First-principles data

## Cr1 Mn1 P8 (No. 5)
AM05 results
net spin moment: 0.12 Bohr magnetons per atom

## As1 Bi1 Mn1 V1 (No. 156)
GGA-PBEsol results
net spin moment: 0.95 Bohr magnetons per atom

## vanadium diselenide, 2D form, lattice parameters set to MoSe2 values
HSE results
net spin moment: 0.33 Bohr magnetons per atom

## hexagonal MnNiGe, (0001) in-plane biaxial strain of -3%
r²SCAN results
net spin moment: 1.21 Bohr magnetons per atom

## RbKNiF4 (P4/mmm)
PBE+U results
net spin moment: 0.00 Bohr magnetons per atom

## As1 Ni1 O4 Tl2 (No. 4)
PBE+U results
net spin moment: 0.12 Bohr magnetons per atom

## NaCrSe2 (C2/m)
mBJ results
remark: not the ground state
net spin moment: 0.00 Bohr magnetons per atom
measured: NaCrSe2 (R-3m): saturation moment per atom 0.75 μB (single crystal, in a saturating field, 2 K, SQUID magnetometry)

## Li1 Mn2 Ni1 Sb2 (No. 160)
GGA-PBEsol results
net spin moment: 1.41 Bohr magnetons per atom

## Ag1 Co2 Ir1 (No. 123)
GGA-PBE results
net spin moment: 1.19 Bohr magnetons per atom

## Cu1 F12 Fe1 Pt2 (No. 2), uniaxial strain ε = -2.25% along [100]
AM05 results
net spin moment: 0.31 Bohr magnetons per atom

## Cd4Fe6MoO16 (C2)
r²SCAN results
net spin moment: 0.00 Bohr magnetons per atom

## Mn1 O6 Se2 (No. 14), uniaxial strain ε = +3% along [001]
r²SCANh results
net spin moment: 0.33 Bohr magnetons per atom

## spinel manganese gallate
WC results
remark: not the ground state
net spin moment: 0.71 Bohr magnetons per atom

## MnTe2 (Pa-3)
r²SCAN results
net spin moment: 1.66 Bohr magnetons per atom

## iron indium sulfide (No. 227), uniaxial strain ε = +2.4% along [001]
HSE results
net spin moment: 0.57 Bohr magnetons per atom

## Al1 Cu1 Ni1 (No. 216), lattice parameters set to PtCuAl values
GGA-PBE results
net spin moment: 0.00 Bohr magnetons per atom